{"formula": "SiC", "sg": "No. 44", "case": "+1.6% biaxial strain parallel to (100), zero out-of-plane strain", "observed": "unstrained SiC (α, P63mc): band gap 3.1 eV (300 K)", "xc": "DFT-PBEsol", "calculated E_gap [eV]": 0.2}
{"formula": "NbMoPt4", "sg": "No. 47", "xc": "HISS", "calculated E_gap [eV]": 0.0}
{"formula": "LuH2S2Cl", "sg": "P21/m", "xc": "DFT-HSE06", "calculated E_gap [eV]": 3.5}
{"formula": "CaYAg2Ge2", "sg": "No. 164", "xc": "HSEsol", "calculated E_gap [eV]": 0.0}
{"formula": "AgF2H", "sg": "No. 194", "case": "shear strain of +4.5% between the [1-100] and [0001] directions", "xc": "HLE17", "calculated E_gap [eV]": 3.9}
{"formula": "Mg3ZnO4", "sg": "No. 129", "xc": "DFT-r2SCAN", "calculated E_gap [eV]": 3.3}
{"formula": "BaMg2N2", "sg": "No. 164", "xc": "r²SCAN0", "calculated E_gap [eV]": 2.9}
{"formula": "Al3GaO4", "sg": "No. 5", "xc": "DFT-HSE06", "calculated E_gap [eV]": 3.2}
{"formula": "orthorhombic perovskite SrZrO3", "sg": "No. 62", "case": "under biaxial strain of +2% in the (001) plane", "xc": "HISS", "calculated E_gap [eV]": 6.0}
{"formula": "Nb2Pd", "sg": "Fmmm", "case": "-0.5% biaxial strain in the (100) plane", "xc": "HSE12s", "calculated E_gap [eV]": 0.0}
{"formula": "Pt2PdGa", "sg": "P4/mmm", "xc": "DFT-HSE06", "calculated E_gap [eV]": 0.0}
{"formula": "Be2AsP7", "sg": "No. 1", "xc": "SOGGA11-X", "remark": "doubtful: the step to a band edge, which was taken from another method's bands, may not hold here", "calculated E_gap [eV]": 1.9}
{"formula": "Ba2TaO4", "sg": "No. 139", "case": "under an applied pressure of 4 GPa", "xc": "OFR2", "calculated E_gap [eV]": 0.0}
{"formula": "FeOsC8O8", "sg": "C2/m", "xc": "DFT (LDA)", "calculated E_gap [eV]": 2.4}
{"formula": "SnSi2", "sg": "No. 119", "case": "under an applied pressure of 2 GPa", "xc": "DFT (LDA)", "remark": "doubtful: the gap is so narrow that the bands may be crossed or inverted", "calculated E_gap [eV]": 0.1}
{"formula": "wurtzite MgSe", "case": "under biaxial strain of -2.4% in the (10-10) plane", "observed": "unstrained MgSe (zinc blende, F-43m): band gap 4.05 eV (300 K)", "xc": "RS-DDH", "calculated E_gap [eV]": 4.1}
{"formula": "P", "sg": "No. 166", "case": "under an applied pressure of 6 GPa", "observed": "P (orthorhombic layered black phosphorus, Cmce) at ambient pressure: band gap 0.3 eV (electrical measurements)", "xc": "DD-r²SCANH", "calculated E_gap [eV]": 0.8}
{"formula": "SrWO4", "sg": "Cmc21", "xc": "rev-vdW-DF2", "calculated E_gap [eV]": 2.4}
{"formula": "Co3NiCu8", "sg": "No. 164", "xc": "DFT-HSE06", "calculated E_gap [eV]": 0.0}
{"formula": "ZnAl2Se4", "sg": "No. 121", "case": "under biaxial strain of -1% in the (110) plane", "observed": "unstrained ZnAl2Se4 (I-4): band gap 3.52 eV (13 K, optical energy gap)", "xc": "mBJ", "calculated E_gap [eV]": 3.0}
{"formula": "Rb4AlGa3Si2Ge2", "sg": "No. 44", "case": "+0.8% [001] uniaxial strain", "xc": "r²SCAN-L", "calculated E_gap [eV]": 0.3}
{"formula": "RbK2TlBr4", "sg": "P2/m", "case": "+2.4% biaxial strain in the (001) plane", "xc": "DFT-HSE06", "calculated E_gap [eV]": 4.6}
{"formula": "Cs2RuBr2Cl4", "sg": "No. 139", "xc": "vdW-DF2", "calculated E_gap [eV]": 0.0}
{"formula": "PbGe2Br6", "sg": "No. 12", "xc": "DD-r²SCANH", "calculated E_gap [eV]": 5.5}